Calculated properties

Calculations on anti-Ruddlesden-Popper Sr₄Sb₂O with DFT (PBE) yield an electron effective mass m* of 0.21 mₑ.

With PBE+D3(BJ), we obtain for a sheet of hexagonal TaSe₂ (P6₃/mmc) (1L) an average DOS within approximately ±0.2 eV of the Fermi level of 0.803 states/eV per atom.

With HSE06@PBE, we obtain for the (010) surface of Al4P2AsSb (Cm) (8.1 Å film) an ionization potential (IP) of 5.72 eV.

Calculations on orthorhombic SnGeO₄(010) surface (Cmmm) (film thickness 9.8 Å) with HSE06@PBE yield an ionization potential (IP) of 8.51 eV.

Calculations on isoferroplatinum (FePt₃) with DFT (PBEsol) (remark: not the ground state) yield a max. atomic spin moment ms of 3.231 Bohr magnetons. In experiments on it, the ordered moment is 3.3 μB (for Fe).

With SevenNet-l3i5 (machine-learned potential), we obtain for rutile VO₂(001) surface (P4₂/mnm) (film thickness 4.2 Å) a surface energy per unit area of 1.49 J/m2.

With GFN1-xTB (tight binding), we obtain for orthorhombic ReWMoTiS₈ (Pmm2) (remark: doubtful: it relaxed to a cell whose proportions differ from the given one's by over 8%) an average DOS within approximately ±0.4 eV of the Fermi level of 0.509 states/eV per atom and an E_mix (ref. TiMo₂ReS₈ and TiW₂ReS₈, both Pmm2) of -20.91 meV per atom.

Calculations on P_C (next to 4 Nb and 2 Ta) in tetragonal NbTa₂C₃ (I4/mmm) (1 out of 15) with DFT (PBEsol) yield an average DOS within approximately ±0.4 eV of the Fermi level of 0.335 states/eV per atom.

Calculations on cubic WZnSrBaO₆ (F4̄3m) with DFT-LDA yield a volume per atom of 12.5 Å^3/atom.

Calculations on S substituting for Cl in tetragonal LaOCl (P4/nmm) (1 in 16) with DFT (r2SCAN) yield a net spin magnetic moment per cell of 1 Bohr magnetons.

With DFT (PBEsol), we obtain for V4ON3 (Pm-3m) an average DOS within approximately ±0.4 eV of the Fermi level of 0.823 states/eV per atom.

Calculations on orthorhombic CaSrGe(001) surface (Pnma) (film thickness 13.8 Å) with DFT (PBE) yield a conduction band minimum below the vacuum level of 2.41 eV.

Calculations on SnO2 (P63/mmc) with rigid-ion Morse (force field) yield a volume per atom of 29.0 Å^3/atom. Measurements on SnO2 (P42/mnm) find a volume of 11.91 Å³/atom (diffraction).

Calculations on ZnSnO3 (C2/m) with SevenNet-l3i5 (machine-learned potential) yield a volume per atom of 14.3 Å^3/atom.

Calculations on neutral Vac_As in tetragonal MnNaAs (P4/nmm) (simulation box of 24 atoms) with DFT (PBEsol) yield an avg. 1NN radial relaxation around the defect (+ outward, − inward) of -0.135 Å and a maximum displacement of a host atom from its unrelaxed position of 0.141 Å.

With PET-OMAD-S (machine-learned potential), we obtain for neutral Te_Zn in tetragonal ZnCd₂Te₃ (I4̄m2) (30-site supercell, all Δμ = 0 relative to the elemental phases) an E_form of 2.24 eV.

Calculations on In_Au in rhombohedral Sn₃CuAu₂ (R3̄c) (with 12.5% indium) with r2SCAN+SOC yield an average DOS within approximately ±0.4 eV of the Fermi level of 0.344 states/eV per atom.

With DFT (PBEsol), we obtain for neutral Y_Mg in hexagonal Y₂MgTe₄ (P6̄m2) (simulation box of 28 atoms) (remark: doubtful) a net spin magnetic moment per cell of 0.984 Bohr magnetons.

With DFT (PBEsol), we obtain for Sb_Si (next to 3 C) in trigonal GeSi₃C₃Sn (P3m1) (1 out of 12) an average DOS within approximately ±0.4 eV of the Fermi level of 0.183 states/eV per atom.

Calculations on Mg4AgAu3 (Im-3m) with SevenNet-l3i5 (machine-learned potential) yield a volume per atom of 18.2 Å^3/atom.

With DFT (PBE), we obtain for orthorhombic NiTiGeSi(100) surface (Pmn2₁) (film thickness 5.8 Å) a mean nearest-neighbor separation of 2.448 Å, a slab thickness between the outermost nuclei of 4.388 Å and a minimum interatomic distance of 2.313 Å.

Calculations on tetragonal SnZnCo₂(110) surface (P4/mmm) (film thickness 6.4 Å) with RPBE yield an average DOS within approximately ±0.2 eV of the Fermi level of 1.041 states/eV per atom.

With r2SCAN+D3(BJ), we obtain for P_S in trigonal HfSSe (P3̄m1) (with 12.5% phosphorus) (remark: doubtful) a net spin magnetic moment per cell of 0.071 Bohr magnetons and a max. atomic spin moment ms of 0.016 Bohr magnetons.

Calculations on tetragonal Ga₂Co (P4/mmm) with AM05 (remark: doubtful: it includes the strain energy of another functional's geometry) yield a formation enthalpy of -0.27 eV atom⁻¹.

With HSE06@PBE, we obtain for a sheet of hexagonal InTe (P6₃/mmc) (2 layers thick) a conduction band minimum below the vacuum level of 3.88 eV.

Calculations on cubic AlSc₃N₄ (Pm3̄m) with DFT (PBEsol) yield a calculated bandgap energy of 0.32 eV.

With rev-vdW-DF2, we obtain for a sheet of SnGeSe2 (P21/m) (2 layers) (remark: doubtful) a cleavage energy of 0.42 J/m2.

Calculations on a sheet of rhombohedral BiSbTe₃ (R3m) (2 layers thick) with hybrid DFT (HSE06) yield a calculated bandgap energy of 0.70 eV.

With DFT (PBEsol), we obtain for the (111) surface of Fe3Ge (Pm-3m) (6.2 Å film) a surface energy per unit area of 1.86 J/m2.

With DFT (r2SCAN), we obtain for Cs_Rb in monoclinic RbCOF₃ (P2₁/c) (1 out of 8) a unit cell dimension a of 5.750 Å, a unit-cell parameter b of 7.384 Å, a length of lattice vector c of 8.941 Å, an average nearest-neighbor distance at the 15-coordinate dopant site of 3.285 Å and a relative variation of the volume per atom of 2.182 %.

Calculations on monoclinic SnGe₂Si₉ (Cm) with DFT (PBEsol) (remark: doubtful: the gap is so narrow that the bands may be inverted) yield an electron effective mass m* of 0.27 mₑ.

With DFT (PBEsol), we obtain for rhombohedral Al₂Mg₃O₆ (R3m) a unit cell dimension a of 3.148 Å and a length of lattice vector c of 40.42 Å.